{"compound": "Au₄Sr₅Ge (101) surface", "space_group": "P4/mmm", "system": "11.0 Å film", "method": "r²SCAN", "theoretical E_gap [eV]": 0.00}
{"compound": "Cs2SnCl4Br2", "space_group": "I4/mmm", "system": "(100) surface, 15.0 Å film", "method": "PBEsol", "theoretical E_gap [eV]": 2.11}
{"compound": "CuSc₂S (110) surface", "space_group": "Cmcm", "system": "10.5 Å film", "method": "HSEsol", "theoretical E_gap [eV]": 0.00}
{"compound": "ordered MgZr₀.₅Ti₀.₅ (110) surface", "space_group": "P4mm", "system": "8.4 Å film", "method": "HSE06", "theoretical E_gap [eV]": 0.00}
{"compound": "VTiPb₃SrO₈", "space_group": "Amm2", "method": "r²SCAN", "theoretical E_gap [eV]": 0.35}
{"compound": "Sc2Ag2SnS6", "space_group": "C2/m", "system": "(010) surface, 5.6 Å film", "method": "HSEsol", "theoretical E_gap [eV]": 1.85}
{"compound": "CaRh2B2", "space_group": "Fddd", "system": "(010) surface, 6.9 Å film", "method": "PBEsol", "theoretical E_gap [eV]": 0.00}
{"compound": "FeMn₂As", "space_group": "F-43m", "method": "LDA", "theoretical E_gap [eV]": 0.00}
{"compound": "Ti₄CN₃ (010) surface", "space_group": "P2/c", "system": "12.0 Å film", "method": "HSE06", "theoretical E_gap [eV]": 0.00}
{"compound": "Hg₂CdS₃ (100) surface", "space_group": "Imm2", "system": "10.4 Å film", "method": "HSE06", "theoretical E_gap [eV]": 1.66}
{"compound": "PtRh (001) surface", "space_group": "P4/nmm", "system": "7.7 Å film", "method": "PBEsol+DMFT", "theoretical E_gap [eV]": 0.00}
{"compound": "GaAgOS (001) surface", "space_group": "P2₁/c", "system": "14.6 Å film", "method": "HISS", "theoretical E_gap [eV]": 2.98}
{"compound": "In2Ga6AsP3Sb4", "space_group": "Fmm2", "method": "HSE06", "theoretical E_gap [eV]": 0.66}
{"compound": "HgAg₂SiSe₂Te₂", "space_group": "Aem2", "method": "HSE06", "theoretical E_gap [eV]": 1.14}
{"compound": "CaO₂ (001) surface", "space_group": "Immm", "system": "13.7 Å film", "method": "HSE06", "theoretical E_gap [eV]": 4.06}
{"compound": "Tl₃Sr (111) surface", "space_group": "Pm-3m", "system": "14.1 Å film", "method": "PBEsol", "theoretical E_gap [eV]": 0.00}
{"compound": "GaIn₃PSb₃ (11-20) surface", "space_group": "R3m", "system": "8.8 Å film", "method": "r²SCAN", "theoretical E_gap [eV]": 1.13}
{"compound": "ordered W₀.₅Mo₀.₅O₃", "space_group": "Pm", "system": "two-dimensional (2D) nanosheet, 1 layer", "method": "HSEsol", "theoretical E_gap [eV]": 2.40}
{"compound": "InAgZr₂ (110) surface", "space_group": "P4/mmm", "system": "8.8 Å film", "method": "HSE06", "theoretical E_gap [eV]": 0.00}
{"compound": "Mn₂SeSO₈", "space_group": "Amm2", "method": "PBEsol", "theoretical E_gap [eV]": 0.62}
{"compound": "VZr₂Hf₂N₅ (100) surface", "space_group": "C2/m", "system": "13.7 Å film", "method": "HISS", "theoretical E_gap [eV]": 0.00}
{"compound": "AgYS₂ (100) surface", "space_group": "C2", "system": "13.3 Å film", "method": "HSE06", "theoretical E_gap [eV]": 2.73}
{"compound": "Te₂As₂S", "space_group": "R-3m", "system": "two-dimensional (2D) nanosheet, 3 layers", "method": "HSE12s", "theoretical E_gap [eV]": 1.14}
{"compound": "SnY₅S₄ (001) surface", "space_group": "I4/m", "system": "11.2 Å film", "method": "HSE12s", "theoretical E_gap [eV]": 0.00}
{"compound": "Zn2GaPN4", "space_group": "I-4", "system": "(100) surface, 11.1 Å film", "method": "HSEsol", "theoretical E_gap [eV]": 1.92}
{"compound": "SnBa₅S₆", "space_group": "C2/m", "method": "r²SCAN", "theoretical E_gap [eV]": 2.18}
{"compound": "ScLa₄ (101) surface", "space_group": "I4/mmm", "system": "3.6 Å film", "method": "HSE06", "theoretical E_gap [eV]": 0.00}
{"compound": "Rb4OBr2", "space_group": "I4/mmm", "method": "HSE06", "theoretical E_gap [eV]": 1.74}
{"compound": "In₂O₃", "space_group": "P6₃/mmc", "experiment": "In2O3 (cubic bixbyite, Ia-3): band gap 2.9 eV", "method": "HSEsol", "theoretical E_gap [eV]": 2.10}
{"compound": "Zn₃Cu₂Nb (110) surface", "space_group": "P4/mmm", "system": "4.0 Å film", "method": "r²SCAN", "theoretical E_gap [eV]": 0.00}
{"compound": "Al₂GaIn₇P₆As₄", "space_group": "C2", "method": "M06-2X", "theoretical E_gap [eV]": 3.77}
{"compound": "Mn₂YSi₂ (100) surface", "space_group": "I4/mmm", "system": "5.8 Å film", "method": "HSE12", "theoretical E_gap [eV]": 0.00}